{"formula": "TaAs", "sg": "I4_1md", "xc": "PBEsol", "Voigt–Reuss–Hill shear modulus [GPa]": 98.10, "Hill-averaged Young's modulus [GPa]": 251.3, "stiffness matrix element C11 [GPa]": 310.3, "stiffness matrix element C12 [GPa]": 166.9, "stiffness matrix element C13 [GPa]": 132.4, "stiffness matrix element C33 [GPa]": 255.1}
{"formula": "ordered In0.5Ga0.5N", "sg": "P3m1", "xc": "CHGNet 0.3.0 (machine-learned potential)", "Voigt–Reuss–Hill shear modulus [GPa]": 40.64, "Hill-averaged Young's modulus [GPa]": 110.2, "stiffness matrix element C11 [GPa]": 183.1, "stiffness matrix element C12 [GPa]": 107.7, "stiffness matrix element C13 [GPa]": 85.88, "stiffness matrix element C33 [GPa]": 215.0}
{"formula": "scheelite CeGeO4", "xc": "SevenNet-0 (machine-learned potential)", "Voigt–Reuss–Hill shear modulus [GPa]": 51.94, "Hill-averaged Young's modulus [GPa]": 139.1, "νH": 0.339, "speed of sound (longitudinal, polycrystalline) [km s⁻¹]": 5.884, "isotropic aggregate VS [km s⁻¹]": 2.903, "elastic-constant Debye temperature TD [K]": 418.9}
{"formula": "MnFe2CoB2", "sg": "Cm", "xc": "PET-OMat-S (machine-learned potential)", "Voigt–Reuss–Hill shear modulus [GPa]": 124.1, "Hill-averaged Young's modulus [GPa]": 303.1, "νH": 0.221, "speed of sound (longitudinal, polycrystalline) [km s⁻¹]": 6.734, "isotropic aggregate VS [km s⁻¹]": 4.029, "elastic-constant Debye temperature TD [K]": 639.3}
{"formula": "NaLaTi2O6", "sg": "P4/mmm", "xc": "PBE", "Voigt–Reuss–Hill shear modulus [GPa]": 92.39, "Hill-averaged Young's modulus [GPa]": 236.2, "stiffness matrix element C11 [GPa]": 317.1, "stiffness matrix element C12 [GPa]": 87.45, "stiffness matrix element C13 [GPa]": 119.8}
{"formula": "MoNbN2", "sg": "P-6m2", "xc": "MACE-MPA-0 (machine-learned potential)", "Voigt–Reuss–Hill shear modulus [GPa]": 109.4, "Hill-averaged Young's modulus [GPa]": 295.5, "stiffness matrix element C11 [GPa]": 510.7, "stiffness matrix element C12 [GPa]": 238.0, "stiffness matrix element C13 [GPa]": 239.1, "stiffness matrix element C33 [GPa]": 525.8}
{"formula": "TiTa2Nb2N5", "sg": "I4/mmm", "xc": "PET-OMAD-S (machine-learned potential)", "Voigt–Reuss–Hill shear modulus [GPa]": 140.2, "Hill-averaged Young's modulus [GPa]": 364.2, "stiffness matrix element C11 [GPa]": 477.6, "stiffness matrix element C12 [GPa]": 316.6, "stiffness matrix element C13 [GPa]": 135.5, "stiffness matrix element C33 [GPa]": 590.9}
{"formula": "YSc3GaN5", "sg": "R3m", "xc": "PET-MAD-S 1.6 (machine-learned potential)", "Voigt–Reuss–Hill shear modulus [GPa]": 117.7, "Hill-averaged Young's modulus [GPa]": 293.0, "stiffness matrix element C11 [GPa]": 374.4, "stiffness matrix element C12 [GPa]": 118.5, "stiffness matrix element C13 [GPa]": 84.32, "stiffness matrix element C33 [GPa]": 398.0}
{"formula": "In2GeSiO7", "sg": "Cm", "xc": "MACE-MPA-0 (machine-learned potential)", "Voigt–Reuss–Hill shear modulus [GPa]": 51.87, "Hill-averaged Young's modulus [GPa]": 137.3, "νH": 0.323, "speed of sound (longitudinal, polycrystalline) [km s⁻¹]": 6.202, "isotropic aggregate VS [km s⁻¹]": 3.172, "elastic-constant Debye temperature TD [K]": 450.5}
{"formula": "quartz (SiO2)", "sg": "P3_221", "xc": "LDA", "remark": "doubtful: the cell is unstable against strain in DFT", "Voigt–Reuss–Hill shear modulus [GPa]": 33.52, "Hill-averaged Young's modulus [GPa]": 82.05, "stiffness matrix element C11 [GPa]": 73.40, "stiffness matrix element C12 [GPa]": 31.14, "stiffness matrix element C13 [GPa]": 27.14, "stiffness matrix element C33 [GPa]": 143.9, "measured": "shear modulus = 45 GPa (quartz), Young's modulus = 76 GPa (quartz, single crystal, whisker, tensile along whisker axis), C11 = 86.05 GPa (α-quartz, single crystal, 298 K), C12 = 6.72 GPa (α-quartz, single crystal, 298 K, isothermal, constant electric field), C13 = 11.94 GPa (296 K, ultrasonic pulse-echo), C33 = 107.2 GPa (quartz, single crystal, 293 K)"}
{"formula": "Ba2LaNbO6", "sg": "C2/m", "xc": "MACE-MPA-0 (machine-learned potential)", "Voigt–Reuss–Hill shear modulus [GPa]": 43.29, "Hill-averaged Young's modulus [GPa]": 115.8, "νH": 0.338, "speed of sound (longitudinal, polycrystalline) [km s⁻¹]": 5.425, "isotropic aggregate VS [km s⁻¹]": 2.686, "elastic-constant Debye temperature TD [K]": 351.4}
{"formula": "hexagonal Na3Sb", "sg": "P6_3/mmc", "xc": "LDA", "Voigt–Reuss–Hill shear modulus [GPa]": 14.18, "Hill-averaged Young's modulus [GPa]": 35.25, "stiffness matrix element C11 [GPa]": 48.68, "stiffness matrix element C12 [GPa]": 17.07, "stiffness matrix element C13 [GPa]": 4.91}
{"formula": "BaPbZr2O6", "sg": "Pmm2", "xc": "MACE-MPA-0 (machine-learned potential)", "Voigt–Reuss–Hill shear modulus [GPa]": 64.75, "Hill-averaged Young's modulus [GPa]": 167.8}
{"formula": "ordered Sc0.5Ga0.5N", "sg": "P3m1", "case": "on the lattice of InGaN2", "xc": "PBE", "Voigt–Reuss–Hill shear modulus [GPa]": 59.21, "Hill-averaged Young's modulus [GPa]": 152.3, "stiffness matrix element C11 [GPa]": 219.0, "stiffness matrix element C12 [GPa]": 78.59, "stiffness matrix element C13 [GPa]": 69.49}
{"formula": "Pt4As7Sb", "sg": "R3", "xc": "MACE-MPA-0 (machine-learned potential)", "Voigt–Reuss–Hill shear modulus [GPa]": 63.28, "Hill-averaged Young's modulus [GPa]": 163.2, "stiffness matrix element C11 [GPa]": 213.3, "stiffness matrix element C12 [GPa]": 84.46, "stiffness matrix element C13 [GPa]": 91.74, "stiffness matrix element C33 [GPa]": 198.0}
{"formula": "BaSr2Hf3O9", "sg": "P-3m1", "xc": "SevenNet-l3i5 (machine-learned potential)", "Voigt–Reuss–Hill shear modulus [GPa]": 95.23, "Hill-averaged Young's modulus [GPa]": 238.8, "stiffness matrix element C11 [GPa]": 284.5, "stiffness matrix element C12 [GPa]": 95.01, "stiffness matrix element C13 [GPa]": 106.2, "stiffness matrix element C33 [GPa]": 270.0}